{"formula": "CuAlTe2", "sg": "I-42d", "xc": "DFT-r2SCAN", "volume [Å³ per atom]": 27.4}
{"formula": "A15 Cr3Si", "xc": "revTPSS", "volume [Å³ per atom]": 11.1, "measured": "volume 11.81 Å³/atom (diffraction)"}
{"formula": "PbSnNb10", "sg": "C2/m", "xc": "PET-OMat-S (machine-learned potential)", "volume [Å³ per atom]": 19.0}
{"formula": "GaRhCaSr", "sg": "R3m", "xc": "DFT-r2SCAN", "volume [Å³ per atom]": 30.7}
{"formula": "Pt5S3Se5Te2", "sg": "P3m1", "xc": "HSE06+D3(BJ)", "remark": "doubtful: it relaxed to a cell whose proportions differ from the given one's by over 8%", "volume [Å³ per atom]": 19.1}
{"formula": "IrRbAgKH6", "sg": "F-43m", "xc": "DFT-r2SCAN", "volume [Å³ per atom]": 13.7}
{"formula": "ScLaO3", "sg": "P-6m2", "xc": "r2SCAN+D3(BJ)", "volume [Å³ per atom]": 18.5, "measured": "ScLaO3 (Pnma): volume 13.31 Å³/atom (diffraction)"}
{"formula": "PtCo", "sg": "Pmma", "xc": "HSEsol", "remark": "not the ground state", "volume [Å³ per atom]": 13.7, "measured": "PtCo (P4/mmm): volume 13.34 Å³/atom (diffraction)"}